Within PBE+D3(BJ), Al4PAs3 in No. 8 is found to have a K0 of 77 GPa.
KFe2S6 in No. 227 was studied in TPSS (remark: not the ground state), where its density of electronic states g(E) within roughly 0.4 eV on either side of the Fermi level equals 0.744 states/eV per atom, its spin polarization near EF equals -29.44 % and its maximum local spin moment equals 1.768 μB.
Within MACE-MPA-0 (machine-learned potential), WC-type VC (+1% (0001) biaxial strain) (remark: without LO-TO splitting) is found to have a highest Γ-point phonon frequency of 497 cm^-1.
InAl3AsBi3 in No. 8 (-2.4% (001) biaxial strain) was studied in r²SCAN, where its distance from Al to its farthest first-shell neighbor equals 2.824 angstrom and its strain perpendicular to the (001) plane equals 2.019 %.
V2SeS in No. 59 (-1.6% (010) biaxial strain) was studied in PBEsol, where its mean atomic volume equals 13.8 A^3/atom.
Within PBEsol, Mg2GaAl3O8 in No. 8 (under uniaxial strain of +0.75% in the [010] direction) is found to have a distance from Al to its farthest first-shell neighbor of 2.035 angstrom and an average lateral strain of -0.272 %.
SnSi3O8 in No. 65 (+1.12% shear deformation between [010] and [001]) was studied in LDA, where its theoretical bandgap energy equals 3.44 eV.
SiSn in No. 186 was studied in vdW-DF-cx (remark: without LO-TO splitting), where its highest Γ-point phonon frequency equals 344 cm^-1.
EuCoPdAl9 in No. 187 was studied in PBEsol, where its heat of formation equals -0.40 eV per atom.
Within GFN1-xTB (tight binding), marshite (CuI) (under biaxial strain of +2% in the (111) plane, other dimensions fixed) is found to have a theoretical smallest direct gap of 2.605 eV. Experiment gives unstrained CuI (sphalerite, F-43m) a band gap of 3.06 eV (298 K).
Within PBE, LiNbO3-type MgSiO3 (uniaxial ε_[0001] = +3%, ε⊥ = 0) is found to have a mean nearest-neighbour distance of 1.823 angstrom, a shortest Mg nearest-neighbour distance of 2.029 angstrom and a distance from Mg to its farthest first-shell neighbor of 2.128 angstrom.
TiMoN2 in Pmm2 (+2% biaxial strain in the (100) plane) was studied in PBE, where its theoretical bandgap energy equals 0.00 eV.
GaBP2 in No. 156 (+0.5% (0001) biaxial strain) was studied in GW (G0W0 from PBEsol), where its theoretical smallest direct gap equals 1.682 eV.
Within PBE, hcp Fe (remark: without LO-TO splitting) is found to have a highest Γ-point phonon frequency of 325 cm^-1.
Na2KAlF6 in No. 225 was studied in PBE, where its heat of formation equals -2.98 eV per atom.
Within r²SCAN, PbZnSSe in P3m1 is found to have a mean atomic volume of 27.7 A^3/atom.
hcp Zn (uniaxial ε_[0001] = +2%, ε⊥ = 0) was studied in PBE (remark: doubtful), where its Fermi velocity averaged over the Fermi surface equals 14.50 10⁵ m/s.
WReS4 in No. 187 (2 GPa) was studied in PBE+D3(BJ), where its lattice parameter a equals 3.119 angstrom, its c equals 11.78 angstrom, its density ρ equals 8.334 g/cc, its mean nearest-neighbour distance equals 2.397 angstrom and its W-site bond length averaged over the 6 nearest neighbours equals 2.400 angstrom.
CaAuAs in No. 194 (-1% (10-10) biaxial strain) was studied in PBEsol, where its strain energy equals 1.606 meV atom⁻¹ and its direction-averaged in-plane stress σip (positive for tension) equals -1.152 GPa.
ZnSO4 in Pnma (-0.8% uniaxial strain along [010]) was studied in HSE06@PBE (remark: doubtful: the cell may not be fully relaxed), where its theoretical smallest direct gap equals 6.259 eV.
Ta2NbN3 in No. 174 was studied in r2SCAN+rVV10 (remark: doubtful: it includes the strain energy of another functional's geometry), where its heat of formation equals -1.39 eV per atom.
Within LDA, Hf2Ti3CN4 in C2/m (+3% biaxial strain in the (100) plane) is found to have a lattice parameter a of 9.719 angstrom, a b-axis length of 4.451 angstrom, a c of 7.037 angstrom, a density ρ of 8.892 g/cc, a mean nearest-neighbour distance of 2.128 angstrom and a shortest N nearest-neighbour distance of 2.080 angstrom.
TiMn2P in I41/amd was studied in PBE, where its maximum local spin moment equals 0.000 μB.
In4AlP2Sb3 in R3m was studied in PBEsol, where its mean atomic volume equals 29.7 A^3/atom.
ilmenite-type NiTiO3 was studied in PBE (remark: doubtful), where its hole conductivity effective mass (directional harmonic mean) equals 1.748 m0.
Within r2SCAN+rVV10, CoMn in No. 166 (remark: doubtful) is found to have a density of electronic states g(E) within roughly 0.2 eV on either side of the Fermi level of 1.639 states/eV per atom and a Fermi velocity averaged over the Fermi surface of 3.239 10⁵ m/s.
β-tin Ge was studied in PBEsol, where its density of electronic states g(E) within roughly 0.4 eV on either side of the Fermi level equals 0.387 states/eV per atom.
nevskite (BiSe) (-1.5% (0001) biaxial strain) was studied in GFN1-xTB (tight binding), where its mean atomic volume equals 26.5 A^3/atom. Measurements on unstrained BiSe (Fm-3m) find a volume of 26.87 Å³/atom (diffraction).
Within PBEsol+U, RbFeF4 in No. 123 (+3% (001) biaxial strain) is found to have a magnetic moment per atom of 0.00 μB per atom.
Within LDA, rhombohedral perovskite KNbO3 (+1% (0001) biaxial strain) is found to have a theoretical bandgap energy of 2.00 eV.
awaruite (Ni3Fe) (7.5 GPa) was studied in EAM (force field), where its lowest ω_opt(Γ) (< 0 if imaginary) equals 310.3 cm^-1.
Within HSE06@PBE, Li3Bi in No. 194 is found to have a theoretical smallest direct gap of 1.521 eV.